Computed values

We ran DFT-LDA on barium calcium bismuth bromide (BaCaBiBr) in No. 166 and found that its formation enthalpy is -1.69 eV atom⁻¹. We ran MACE-MPA-0 (machine-learned potential) on intermetallic W5Ag in No. 65 and found that its volume is 16.3 Å³ per atom. When magnesium zinc sulfide (MgZn3S4) in No. 156 (on the lattice of MgCd3S4) is calculated with PET-OMat-S (machine-learned potential), the lowest q = 0 optical phonon frequency ν_opt (minus sign if imaginary) is 52.41 cm^-1. When intermetallic TiNbAl in No. 194 is calculated with PET-MAD-S 1.6 (machine-learned potential), the volume is 16.8 Å³ per atom. We ran DFT-LDA on InCoF6 in R-3 (remark: doubtful: it includes the strain energy of another functional's geometry) and found that its formation enthalpy is -2.24 eV atom⁻¹. We ran PET-OMat-S+D3(BJ) (machine-learned potential) on cesium indium bromide (CsInBr3) in No. 44 and found that its formation enthalpy is -1.46 eV atom⁻¹. When Si4Ge3Sn in No. 8 (-2% biaxial strain in the (001) plane) is calculated with SCAN+rVV10, the DOS near E_F (about ±0.2 eV) is 0.026 states/eV per atom. When SrMnIrP2 in I-4m2 is calculated with r2SCAN meta-GGA, the lowest q = 0 optical phonon frequency ν_opt (minus sign if imaginary) is 95.42 cm^-1. We ran PET-MAD-S 1.6 (machine-learned potential) on La2InGa in P4/mmm and found that its formation enthalpy is -0.61 eV atom⁻¹. We ran HSE06 hybrid DFT on Ba2Ag2S3O in Fmmm and found that its volume is 24.0 Å³ per atom. We ran LDA (VWN) on Zr6C2B in No. 162 (on the lattice of Zr6C2N) and found that its calculated VBM–CBM gap is 0.00 eV. When gallium telluride (Ga2Te5) in No. 36 is calculated with rVV10, the calculated lowest direct bandgap is 0.713 eV. Measurements on Ga2Te5 (I4/m) find a smallest direct gap of 1.36 eV (film, optical absorption corrected for scattering).